{"formula": "Al2Ge2Y", "sg": "P-3m1", "case": "(0001) slab", "xc": "GGA-PBE", "WF [eV]": 4.13}
{"formula": "AlIn3Sb4 at −2% strain", "xc": "golden rule on k·p from HSE with spin-orbit coupling, exact exchange interpolated by composition", "band-to-band radiative recombination coefficient B [10⁻¹⁰ cm³/s]": 2.17}
{"formula": "AuCaSn", "sg": "F-43m", "xc": "r²SCAN", "volume [Å³ per atom]": 26.0, "experiment": "AuCaSn (Pnma): volume 23.54 Å³/atom (diffraction)"}
{"formula": "Ra3SbO", "sg": "Pm-3m", "xc": "r²SCAN+rVV10", "volume [Å³ per atom]": 34.2}